Experimentally, InCrO3 (Pnma) has an ordered moment of 2.5 μB (for Cr, at 1.5 K, by neutron diffraction, on a polycrystal). According to DFT-LDA, InCrO3 (space group R3c) ((11-20)-plane biaxial strain: +2%) has a largest single-site spin moment (m_max) of 3.033 μB.
According to DFT-LDA, Zn4SnSiO8 (space group I-4) has an average volume per atom of 12 Å³ per atom.
At the PET-MAD-S 1.6 (machine-learned potential) level, Hg4SSeTe2 (space group Cm) shows a bulk modulus B of 43 GPa.
According to DFT-LDA, SbNbSe4 (space group Cmmm) has a density of 5.737 g/cc, an average nearest-neighbour interatomic distance of 2.571 Å, a cell length a of 9.047 Å, a length of lattice vector b of 9.094 Å, a c-axis lattice parameter of 3.733 Å and an average nearest-neighbor distance at the 3-coordinate Se site of 2.650 Å.
At the GGA-PBE level, CSi3O8 (space group P3) shows a hole effective mass (harmonic mean over directions) of 1.791 m_e.
At the GGA-PBEsol level, MgZnSe2 (space group R-3m) shows an average volume per atom of 19 Å³ per atom.
At the rigid-ion Morse (force field) level, B3 ZnO (+1.6% uniaxial deformation along [111]) shows an elastic strain energy of 1.704 meV atom⁻¹ and a uniaxial stress σ (positive in tension) of 2.970 GPa.
When BaZrO3 (Pm-3m) is measured, the volume is 14.73 Å³/atom (diffraction). At the GGA-PBEsol level, BaZrO3 (space group P6_3/mmc) shows an average volume per atom of 15 Å³ per atom.